Formula, Symmetry, Case, Theory, Remark, Result, lab value
CoPtNi, P3m1, -, MACE-MPA-0 (machine-learned potential), -, shear modulus (Hill average) 99.32 GPa; Young's modulus (Hill average) 258.4 GPa; elastic constant C11 386.7 GPa; elastic constant C12 163.3 GPa; elastic constant C13 127.1 GPa; elastic constant C33 346.2 GPa, -
GaF3, R-3c, -, PET-OMat-S+D3(BJ) (machine-learned potential), -, shear modulus (Hill average) 42.80 GPa; Young's modulus (Hill average) 96.12 GPa; elastic constant C11 88.30 GPa; elastic constant C12 -14.24 GPa; elastic constant C13 38.81 GPa; elastic constant C33 128.3 GPa, -
ferric niobate, Cmcm, -, MACE-MPA-0 (machine-learned potential), -, shear modulus (Hill average) 40.28 GPa; Young's modulus (Hill average) 102.4 GPa, -
Na3Cl2Br, Immm, -, WC, -, shear modulus (Hill average) 13.64 GPa; Young's modulus (Hill average) 34.20 GPa, -
GaAlSb2, R3m, -, PET-OMat-S+D3(BJ) (machine-learned potential), -, shear modulus (Hill average) 29.25 GPa; Young's modulus (Hill average) 73.50 GPa; elastic constant C11 95.39 GPa; elastic constant C12 30.93 GPa; elastic constant C13 24.55 GPa; elastic constant C33 102.2 GPa, -
AgInSTe, C2, ordered variant in C2, MACE-MPA-0+D3(BJ) (machine-learned potential), -, shear modulus (Hill average) 9.83 GPa; Young's modulus (Hill average) 27.41 GPa; highest zone-centre vibration of the computed cell 285.0 cm⁻¹; energy relative to the I212121 order 7.525 meV/atom; Poisson's ratio (Hill average) 0.395; longitudinal speed of sound in a polycrystal 3.186 km/s, -
Mo3SiC4, P-43m, -, PET-OMat-S (machine-learned potential), -, shear modulus (Hill average) 44.32 GPa; Young's modulus (Hill average) 124.5 GPa; elastic constant C11 263.0 GPa; elastic constant C12 194.5 GPa; elastic constant C44 52.68 GPa, -
WC-type tantalum(IV) carbide, -, -, MACE-MPA-0 (machine-learned potential), -, shear modulus (Hill average) 88.78 GPa; Young's modulus (Hill average) 242.5 GPa; elastic constant C11 473.5 GPa; elastic constant C12 223.6 GPa; elastic constant C13 175.4 GPa; elastic constant C33 623.5 GPa, "TaC (Fm-3m): shear modulus 216 GPa (room-temperature experiment of Brown et al. 1966), Young's modulus 560 GPa"
NaLiSbNbO6, R3, -, SevenNet-l3i5+D3(BJ) (machine-learned potential), -, shear modulus (Hill average) 81.98 GPa; Young's modulus (Hill average) 206.2 GPa; elastic constant C11 252.7 GPa; elastic constant C12 72.65 GPa; elastic constant C13 98.88 GPa; elastic constant C33 228.3 GPa, -
KLiTa2O6, Pmm2, -, PBE, -, shear modulus (Hill average) 85.13 GPa; Young's modulus (Hill average) 214.7 GPa, -
Li4AsH, I4_1/a, -, PET-MAD-S 1.6 (machine-learned potential), -, shear modulus (Hill average) 15.00 GPa; Young's modulus (Hill average) 38.06 GPa; elastic constant C11 37.67 GPa; elastic constant C12 21.00 GPa; elastic constant C13 15.84 GPa; elastic constant C33 72.32 GPa, -
YLaSi2O7, C2, -, MACE-MPA-0 (machine-learned potential), -, shear modulus (Hill average) 46.72 GPa; Young's modulus (Hill average) 124.1 GPa; Poisson's ratio (Hill average) 0.329; longitudinal speed of sound in a polycrystal 6.567 km/s; transverse speed of sound in a polycrystal 3.319 km/s; elastic Debye temperature 458.6 K, -
Sn3S2Se, P-3m1, in the Cd3S2Se lattice, PBEsol, -, shear modulus (Hill average) 27.53 GPa; Young's modulus (Hill average) 76.53 GPa; elastic constant C11 160.4 GPa; elastic constant C12 72.52 GPa; elastic constant C13 114.7 GPa; elastic constant C33 117.8 GPa, -
defect chalcopyrite cadmium indium selenide, I-4, -, r²SCAN, -, shear modulus (Hill average) 15.55 GPa; Young's modulus (Hill average) 39.81 GPa; elastic constant C11 40.82 GPa; elastic constant C12 23.02 GPa; elastic constant C13 25.00 GPa, -
GaAl5N3P3, P3m1, -, MACE-MPA-0 (machine-learned potential), -, shear modulus (Hill average) 52.08 GPa; Young's modulus (Hill average) 136.0 GPa; elastic constant C11 166.8 GPa; elastic constant C12 75.53 GPa; elastic constant C13 86.81 GPa; elastic constant C33 235.9 GPa, -
Zn4GeSi3N8, P-4, -, PET-OMAD-S (machine-learned potential), -, shear modulus (Hill average) 108.7 GPa; Young's modulus (Hill average) 274.9 GPa; elastic constant C11 288.3 GPa; elastic constant C12 144.7 GPa; elastic constant C13 153.6 GPa; elastic constant C33 276.4 GPa, -
Ti6NiZn, Pm-3, -, PET-OMat-S (machine-learned potential), -, shear modulus (Hill average) 49.48 GPa; Young's modulus (Hill average) 129.4 GPa; elastic constant C11 210.7 GPa; elastic constant C12 62.83 GPa; elastic constant C44 37.61 GPa, -
MgZnSn2O6, R3, -, SevenNet-0 (machine-learned potential), -, shear modulus (Hill average) 51.06 GPa; Young's modulus (Hill average) 136.9 GPa; elastic constant C11 254.8 GPa; elastic constant C12 124.8 GPa; elastic constant C13 89.00 GPa; elastic constant C33 194.2 GPa, -
NaGaSTe, R3m, -, PET-MAD-S 1.6+D3(BJ) (machine-learned potential), -, shear modulus (Hill average) 6.21 GPa; Young's modulus (Hill average) 17.38 GPa; elastic constant C11 49.28 GPa; elastic constant C12 25.57 GPa; elastic constant C13 17.13 GPa; elastic constant C33 43.51 GPa, -
Nb5C2N3, R-3m, -, PET-OMAD-S (machine-learned potential), -, shear modulus (Hill average) 129.1 GPa; Young's modulus (Hill average) 336.1 GPa; elastic constant C11 454.1 GPa; elastic constant C12 176.7 GPa; elastic constant C13 219.8 GPa; elastic constant C33 405.2 GPa, -
FeMnB2, Amm2, -, SevenNet-0 (machine-learned potential), -, shear modulus (Hill average) 88.50 GPa; Young's modulus (Hill average) 235.4 GPa; Poisson's ratio (Hill average) 0.330; longitudinal speed of sound in a polycrystal 7.192 km/s; transverse speed of sound in a polycrystal 3.623 km/s; elastic Debye temperature 600.9 K, -
Al5P3As2, R3m, -, GFN1-xTB (tight binding), -, shear modulus (Hill average) 34.19 GPa; Young's modulus (Hill average) 88.02 GPa; elastic constant C11 122.9 GPa; elastic constant C12 46.71 GPa; elastic constant C13 37.68 GPa; elastic constant C33 130.1 GPa, -
Pt3HgO6, Cmmm, -, MACE-MPA-0 (machine-learned potential), -, shear modulus (Hill average) 60.47 GPa; Young's modulus (Hill average) 162.9 GPa; Poisson's ratio (Hill average) 0.347; longitudinal speed of sound in a polycrystal 4.683 km/s; transverse speed of sound in a polycrystal 2.266 km/s; elastic Debye temperature 327.3 K, -
anhydrous magnesium chloride, Pnnm, -, PBEsol, -, shear modulus (Hill average) 22.02 GPa; Young's modulus (Hill average) 55.02 GPa; Poisson's ratio (Hill average) 0.250; longitudinal speed of sound in a polycrystal 5.175 km/s; transverse speed of sound in a polycrystal 2.989 km/s, -
NbWCrN3, P3m1, -, MACE-MPA-0 (machine-learned potential), not the ground state, shear modulus (Hill average) 142.9 GPa; Young's modulus (Hill average) 376.1 GPa; elastic constant C11 570.0 GPa; elastic constant C12 245.1 GPa; elastic constant C13 188.8 GPa; elastic constant C33 673.2 GPa, -
3R-MoSSe, -, -, PBE+D3(BJ), -, shear modulus (Hill average) 44.87 GPa; Young's modulus (Hill average) 107.9 GPa; elastic constant C11 210.4 GPa; elastic constant C12 49.27 GPa; elastic constant C13 17.23 GPa, -
cubic CaTiO3, Pm-3m, -, r2SCAN+rVV10, -, shear modulus (Hill average) 118.7 GPa; Young's modulus (Hill average) 297.0 GPa; elastic constant C11 382.8 GPa; elastic constant C12 106.7 GPa; elastic constant C44 107.3 GPa, "CaTiO3 (perovskite, Pnma): shear modulus 104 GPa (isotropic aggregate value)"
RuIr3O8, R-3, -, PBE, -, shear modulus (Hill average) 147.9 GPa; Young's modulus (Hill average) 380.5 GPa; elastic constant C11 500.5 GPa; elastic constant C12 201.2 GPa; elastic constant C13 186.8 GPa; elastic constant C33 517.0 GPa, -
Sn2SSe, R-3m, -, PET-OMat-S (machine-learned potential), -, shear modulus (Hill average) 22.76 GPa; Young's modulus (Hill average) 59.37 GPa; elastic constant C11 81.30 GPa; elastic constant C12 29.23 GPa; elastic constant C13 42.55 GPa; elastic constant C33 64.26 GPa, -
tetragonal germanium(IV) oxide, -, in the VO2 lattice, r²SCAN, -, shear modulus (Hill average) 131.9 GPa; Young's modulus (Hill average) 319.0 GPa; elastic constant C11 235.9 GPa; elastic constant C12 93.77 GPa; elastic constant C13 142.4 GPa, "unstrained GeO2 (P42/mnm): C13 187.4 GPa (single crystal, ultrasonics); unstrained GeO2 (rutile structure, P42/mnm): C11 337.2 GPa (298 K), C12 188.2 GPa (298 K); unstrained GeO2 (rutile, P42/mnm): shear modulus 150.9 GPa (293 K, Hill average of single-crystal elastic constants, ultrasonic pulse); unstrained GeO2 (tetragonal, P42/mnm): Young's modulus 378 GPa (isotropic average)"
NbPbS2, P6_3/mmc, -, LDA, -, shear modulus (Hill average) 29.64 GPa; Young's modulus (Hill average) 79.79 GPa; elastic constant C11 168.5 GPa; elastic constant C12 53.22 GPa; elastic constant C13 29.61 GPa; elastic constant C33 216.4 GPa, -
PdFePtNi9, P4mm, -, MACE-MPA-0 (machine-learned potential), -, shear modulus (Hill average) 91.73 GPa; Young's modulus (Hill average) 239.5 GPa; elastic constant C11 282.4 GPa; elastic constant C12 165.5 GPa; elastic constant C13 167.6 GPa; elastic constant C33 279.4 GPa, -